DFT results

crystal & symmetry & case & theory & calculated band gap [eV] & experiment \\
\hline
GdBi31O16Se32 & P1 & - & hybrid DFT (HSE06) & 1.0 & - \\
RbMgAs & P4/nmm & - & hybrid DFT (HSE06) & 1.9 & - \\
Hf6Be2PbSi4Te2 & Cmmm & - & r²SCAN+rVV10 & 0.0 & - \\
clausthalite (PbSe) & - & - & HSE06 with spin-orbit coupling & 0.1 & band gap = 0.27 eV (halite) \\
Pb7SnTe8 & Fm-3m & - & hybrid DFT (HSE06) & 0.7 & - \\
Na2Ra3HgAs2S2 & P-3m1 & - & r²SCANh & 1.8 & - \\
BiZnO2Cl & P4mm & - & hybrid DFT (HSE06) & 3.3 & - \\
HgZnO2 & R-3m & - & DD-r²SCANH with spin-orbit coupling & 2.5 & - \\
NaTh2P3 & Immm & - & HSEsol & 0.7 & - \\
SnGeTe2 & Pm & - & r²SCAN+rVV10 & 0.1 & - \\
B3Se2S & P-3m1 & - & HSE06 with spin-orbit coupling & 2.5 & - \\
Si2TeSe3 & P42nm & - & hybrid DFT (HSE06) & 1.0 & - \\
Ba12Sr5ZnU6O36 & P-1 & spin polarization neglected & hybrid DFT (HSE06) & 4.1 & - \\
Lu3Zr2N2 & P-3m1 & - & DFT (r2SCAN) & 0.0 & - \\
Ba5AgSi2O & I4/mcm & - & hybrid DFT (HSE06) & 0.0 & - \\
Mg27Cd8SiTe36 & P-4m2 & - & HSEsol & 1.4 & - \\
PdPtSe2 & P21/c & start: r²SCAN & GW (G₀W₀@r²SCAN) & 0.8 & - \\
Na2CoCuAl4Si2 & I4/mmm & - & DFT (r2SCAN) & 0.0 & - \\
Ag2SnTe2Se & Cmc21 & - & hybrid DFT (HSE06) & 0.5 & - \\
Sr4Ag2O5 & C2/m & - & hybrid DFT (HSE06) & 3.2 & - \\
Ca2Y2O5 & Cmcm & - & PBE0 & 5.8 & - \\
K12(AsO5)(AsO4)3 & P1 & - & r²SCAN+rVV10 & 3.7 & - \\
InGaTe2 & P63mc & - & hybrid DFT (HSE06) & 1.3 & - \\
GaGeVO5 & Pnma & - & DFT (r2SCAN) & 1.1 & - \\
CuHf3V8O24 & P-1 & - & hybrid DFT (HSE06) & 2.7 & - \\
ThPo2 & Pnma & - & hybrid DFT (HSE06) & 1.3 & - \\
Ba2LaBiO6 & P21/c & - & hybrid DFT (HSE06) & 3.5 & Ba2LaBiO6 (C2/m): band gap = 1.6 eV (optical absorption) \\
Li2CeCl6 & P42/mnm & - & DD-r²SCANH with spin-orbit coupling & 3.9 & - \\
Mg19OsS20 & R-3m & - & hybrid DFT (HSE06) & 1.7 & - \\
GeH2TeO6 & P1 & - & hybrid DFT (HSE06) & 4.2 & - \\
GaAl3Ge4As4O24 & Pmm2 & - & DD-r²SCANH with spin-orbit coupling & 5.1 & - \\
Ge4Se3S & Pm & - & r²SCAN+D4 & 1.2 & GeS0.25Se0.75 (alloy, Pnma): band gap = 1.27 eV (nanostructure, diffuse reflectance) \\